Calculated properties

PET-OMat-S (machine-learned potential) run on tetragonal Al2CS [P-4m2] finished: mean atomic volume = 15.5 Å^3/atom
PET-OMAD-S (machine-learned potential) run on beta-Sn [I41/amd], -2% biaxial strain in the (110) plane finished: mean atomic volume = 26.3 Å^3/atom; vs measured: unstrained Sn (I41/amd): volume = 27.05 Å³/atom (diffraction)
GGA-PBEsol run on tetragonal NbPd2Al [P4/mmm] finished: mean atomic volume = 14.8 Å^3/atom
SevenNet-l3i5 (machine-learned potential) run on orthorhombic Zr2TaNbGe2 [Immm] finished: mean atomic volume = 18.8 Å^3/atom
LAK run on tetragonal Mg2Ga [P4/nmm] finished: mean atomic volume = 20.8 Å^3/atom; vs measured: Mg2Ga (P-62c): volume = 20.15 Å³/atom (diffraction)
GGA-PBEsol run on trigonal Ga5AlAs6 [P31m] finished: mean atomic volume = 22.7 Å^3/atom
PET-MAD-S 1.6 (machine-learned potential) run on Sc8In2AlGa [Imm2] finished: mean atomic volume = 22.0 Å^3/atom
HSE run on tetragonal MgHg2MnTe4 [P-4m2] (remark: not the ground state) finished: mean atomic volume = 34.2 Å^3/atom
PBEsol+U+D4 run on rhombohedral ErAlO3 [R-3c] finished: mean atomic volume = 9.9 Å^3/atom
GGA-PBEsol run on trigonal Hf2VRh9 [P-3m1] finished: mean atomic volume = 14.3 Å^3/atom
HSE run on trigonal Mo2N [P-31m] finished: mean atomic volume = 11.9 Å^3/atom; vs measured: Mo2N (I41/amd): volume = 11.76 Å³/atom (diffraction)
GGA-PBEsol run on monoclinic NaLiAu2Pb2Te4 [P2], -1% uniaxial strain along [100] finished: mean atomic volume = 29.3 Å^3/atom